First-principles data

rhombohedral Pd₃Pt₂Ni₃ (space group R3m), AFM, alternating (11-20) planes by rMS-RPBEl (remark: doubtful: it includes the strain energy of another functional's geometry) → energy relative to the ferromagnetic start 111.0 meV per Ni atom
hexagonal CoNiPd₂ (space group P-6m2) by HSE06 → volume 14 Å³/atom
TlPrS2 (space group R-3m) by MACE-MPA-0 (machine-learned potential) → bulk modulus 38 GPa
rhombohedral Cs₅AgAs₂ (space group R-3m) by PBEsol → hole mass (harmonic mean over directions) 0.693 m_e, shear modulus (Hill average) 6.25 GPa, Young's modulus (Hill average) 16.60 GPa, elastic constant C11 28.71 GPa, elastic constant C12 14.37 GPa
hexagonal NiCo₅Ge₃ (space group P6₃/mcm) by LDA (VWN) (remark: doubtful: the smearing may have much effect on the result) → spin polarisation near the Fermi level -8.06 %, largest spin moment on one atom 0.224 μB
orthorhombic Cd₄SnTe₅ (space group Imm2) by r²SCAN → formation energy -0.4 eV/atom
cubic Pb₂SnTiO₆ (space group Fm-3m) by r²SCAN → volume 13 Å³/atom
cubic GaS (space group Fm-3m) by HSE06 → volume 18 Å³/atom; vs experiment: GaS (P63/mmc): volume = 21.57 Å³/atom (diffraction)
monoclinic Sc₂In₂Al₃N₇ (space group Cm), -2.4% uniaxial deformation along [010], cell otherwise fixed by HSE06 → calculated smallest direct gap 3.491 eV
monoclinic YS₂ (space group C2/m) by HSE06 → mean distance from the Y site to its 7 nearest neighbours 2.798 Å
SnGe (space group F-43m) by PBEsol → calculated band gap 0.0 eV
Mo6SnPb (space group P4/mmm) by PET-MAD-S 1.6 (machine-learned potential) → elastic constant C44 81.42 GPa, Poisson's ratio (Hill average) 0.357, longitudinal speed of sound in a polycrystal 5.066 km/s, transverse speed of sound in a polycrystal 2.390 km/s, elastic Debye temperature 311.8 K